Experiment gives undoped La4Ti3O12 (R-3) a band gap of 3.9 eV (powder, diffuse reflectance). With optB88-vdW, we obtain for the point defect Sn_Ti (site 2 of 2) in La₄Ti₃O₁₂ in R3̄ (on 1 of 6 sublattice sites) a calculated widest gap near the Fermi level of 3.103 eV and a calculated gap between filled and empty levels of 3.103 eV.
With rVV10, we obtain for an ultrathin sheet of GaCl in C2/m (2-layer-thick film) a mean electron effective mass of 0.04 electron masses.